Crystal	Space group	Case	Theory	Remark	Result	measured
Ta₃Nb₃C₂N₄	Cm	(001) biaxial strain, ε∥ = +2%, ε⊥ = 0	PET-OMat-S (machine-learned potential)	-	strain energy 19.15 meV/atom; mean biaxial stress (tension positive) 13.18 GPa	-
layered LiMoO₂	R3̄m	-	LDA+U	-	density of electronic states g(E) within roughly 0.2 eV on either side of the Fermi level 0.250 states/eV per atom; Fermi velocity averaged over the Fermi surface 6.536 10⁵ m/s	-
K₂NaCl₃	P3̄m1	biaxially strained by -1.5% in the (0001) plane	GW (G₀W₀@LDA)	-	theoretical smallest direct gap 8.091 eV	-
Cs₂PdC₂	P3̄m1	at 2 GPa	GW (G₀W₀@LDA)	-	theoretical band-gap energy 2.47 eV	-
cubic perovskite barium titanate	-	(001) biaxial strain, ε∥ = +1.6%, ε⊥ = 0	r2SCAN	-	mean biaxial stress (tension positive) 6.226 GPa	-
TaMoS₃Se	P3m1	biaxially strained by -2% in the (0001) plane	rev-vdW-DF2	-	density of electronic states g(E) within roughly 0.2 eV on either side of the Fermi level 0.456 states/eV per atom	-
Al₃B₅N₈	Pmm2	at 2 GPa	rev-vdW-DF2	-	CBM effective mass 0.74 m_e	-
magnesium silicon arsenide	I4̄2d	fixed MgSiP₂ cell	PBEsol	without LO-TO splitting	highest Γ-point phonon frequency 445 cm⁻¹	-
B₄NP₂As	Amm2	at 4 GPa	PBEsol	-	mean atomic volume 10.4 Å³/atom	-
ordered Hf₀.₇₅Zr₀.₂₅O₂	P4̄2m	biaxially strained by +2% in the (001) plane	PBEsol	-	a-axis length 5.137 Å; lattice constant c 5.103 Å; calculated density 9.308 g/cm³; average nearest-neighbor distance 2.074 Å; distance from Hf to its farthest first-shell neighbor 2.079 Å; out-of-plane strain ε⊥ for the (001) orientation -0.765 %	-
SiC₇	P4̄3m	biaxially strained by -1% in the (001) plane	Tersoff (force field)	-	mean atomic volume 6.6 Å³/atom	-
Ti₄C₃N	R3̄m	biaxially strained by -2.4% in the (0001) plane	CHGNet 0.3.0 (machine-learned potential)	-	mean atomic volume 9.8 Å³/atom	-
D022 VNi₃	-	at 4 GPa	MEAM (force field)	-	mean atomic volume 11.8 Å³/atom	VNi3 (I4/mmm) at ambient pressure: volume 11.14 Å³/atom (diffraction)
GST124	-	two-dimensional structure	LDA	doubtful	E_vac − E_VBM 4.74 eV	-
CsNiSi₃O₈	C2	-	PBE+U	-	a-axis length 9.305 Å; unit-cell edge length b 13.47 Å; lattice constant c 7.276 Å; conventional unit-cell parameter β 115.4 deg	-
BiSbSeTe₂	-	two-dimensional structure, uniaxial strain εxx = -1.5%, x ∥ shortest lattice vector	PBEsol	doubtful	hole eff. mass (directional harmonic avg.) 0.317 m_e	-
Sn2GeSi5	P-42m	-	r2SCAN	-	ΔEf 0.12 eV atom⁻¹	-
HfPtS₄	P2/m	+2% [100] uniaxial strain	GW (G₀W₀@PBE)	doubtful: the step to a band edge, which was taken from another method's bands, may not hold here	theoretical band-gap energy 1.45 eV	-
RuNiGe₂	P4/mmm	(001) biaxial strain, ε∥ = +3%, ε⊥ = 0	PBE	-	density of electronic states g(E) within roughly 0.2 eV on either side of the Fermi level 0.674 states/eV per atom; strain energy 24.85 meV/atom; mean biaxial stress (tension positive) 9.190 GPa	-
YScN₂	P4/mmm	-	MACE-MPA-0 (machine-learned potential)	-	elastic constant C44 149.0 GPa; Poisson's ratio (Voigt–Reuss–Hill average) 0.192; longitudinal acoustic velocity (polycrystalline average) 8.597 km/s; aggregate shear-wave velocity VS 5.309 km/s; Debye characteristic temperature from elastic data 736.1 K	-
rock-salt ScN	Fm-3m	-	PBE	without LO-TO splitting	highest Γ-point phonon frequency 282 cm⁻¹	ScN (Fm-3m): highest zone-centre phonon 340.7 cm⁻¹ (film, spectroscopic ellipsometry)
15R-zinc sulfide	-	-	LDA	-	ΔEf -0.97 eV atom⁻¹	ZnS (phase not stated): formation enthalpy -205.98 kJ/mol (298.15 K)
CoPt	R-3m	-	LDA	-	mean atomic volume 12.8 Å³/atom	CoPt (P4/mmm): volume 13.34 Å³/atom (diffraction)
WMoS₃Se	P3m1	(0001) biaxial strain, ε∥ = +1%, ε⊥ = 0	GFN1-xTB (tight binding)	-	theoretical band-gap energy 1.11 eV	-
LiLu₄AlSe₈	F4̄3m	biaxially strained by -2.4% in the (110) plane	PET-MAD-S 1.6 (machine-learned potential)	-	mean atomic volume 25.0 Å³/atom	-
2H-copper indium oxide	-	biaxially strained by -2.4% in the (0001) plane	WC	-	theoretical smallest direct gap 0.751 eV	-
ordered In₀.₅Ga₀.₅N	P4̄m2	-	LDA	without LO-TO splitting	highest Γ-point phonon frequency 632 cm⁻¹	-
Pt2CuAl2	P3m1	-	PBE	-	density of electronic states g(E) within roughly 0.2 eV on either side of the Fermi level 0.455 states/eV per atom	-
ordered W₀.₅Mo₀.₅N	Cc	(010) biaxial strain, ε∥ = +1.5%, ε⊥ = 0	PBEsol	-	density of electronic states g(E) within roughly 0.4 eV on either side of the Fermi level 0.404 states/eV per atom; strain energy 12.28 meV/atom; mean biaxial stress (tension positive) 13.13 GPa	-
Ga₄PAs₂Sb	P3m1	-	GFN1-xTB (tight binding)	-	bulk modulus B0 59 GPa	-
Si₇C	P4̄3m	-	PBE	-	calculated density 2.470 g/cm³; average nearest-neighbor distance 2.139 Å; a-axis length 5.195 Å; mean distance d_avg of the 4 nearest atoms from the C site 2.020 Å	-
boron nitride	-	two-dimensional structure, uniaxial strain εxx = -2.4%, x ∥ shortest lattice vector	PBE	-	electron affinity 1.20 eV	-